Simulation summary

We ran r²SCAN+D4 on C4H4I2 (P-1) (remark: doubtful: it includes the strain energy of another functional's geometry) and found that its formation energy is 0.1 eV per atom.
We ran r2SCAN on Cs2BaCd2Se4 (C2/m) and found that its formation energy is -1.4 eV per atom.
Measurements on Na4NpO5 (I4/m) find a formation enthalpy of -2300 kJ/mol (298.15 K, solution calorimetry). We ran PBEsol on Na4NpO5 (I4/m) and found that its formation energy is -2.2 eV per atom.
When Rb2LaBiS4 (P2/m) is calculated with SevenNet-l3i5 (machine-learned potential), the formation energy is -1.3 eV per atom.
When Ta2SnTe6 (C2/m) is calculated with optB86b-vdW (remark: doubtful: it includes the strain energy of another functional's geometry), the formation energy is -0.3 eV per atom.
We ran r2SCAN on Fe5Al2 (R-3m) (remark: doubtful: it includes the strain energy of another functional's geometry) and found that its formation energy is -0.2 eV per atom.
When HfRhP (Pnma) is calculated with r2SCAN, the formation energy is -1.3 eV per atom.
When Cs4Pd2Te3Se (C2/m) (Cm configuration, 0% heteroatomic pairs) is calculated with MACE-MPA-0 (machine-learned potential), the formation energy is -0.8 eV per atom.
We ran HSE06 on Ga3AlBN5 (R3m) and found that its formation energy is -0.6 eV per atom.
We ran HSE06 on Sr2CaSnO (P4/mmm) and found that its formation energy is -1.6 eV per atom.
We ran PBEsol on Mn2Fe3Co2Pt (C2/m) and found that its formation energy is 0.0 eV per atom.
When Na2AgAuS2 (P-6m2) is calculated with HSE06, the formation energy is -0.6 eV per atom.
When GeSSe (Ima2) is calculated with rVV10, the formation energy is -0.3 eV per atom.
When Ta2V4FeIr (Pm) is calculated with PBEsol, the formation energy is -0.3 eV per atom.
When Hf3Zr3Ru4Ir2 (P4/mmm) is calculated with LDA (remark: doubtful: it includes the strain energy of another functional's geometry), the formation energy is -0.8 eV per atom.
When Sc2Ti2O7 (Fd-3m) is calculated with PBEsol, the formation energy is -3.3 eV per atom.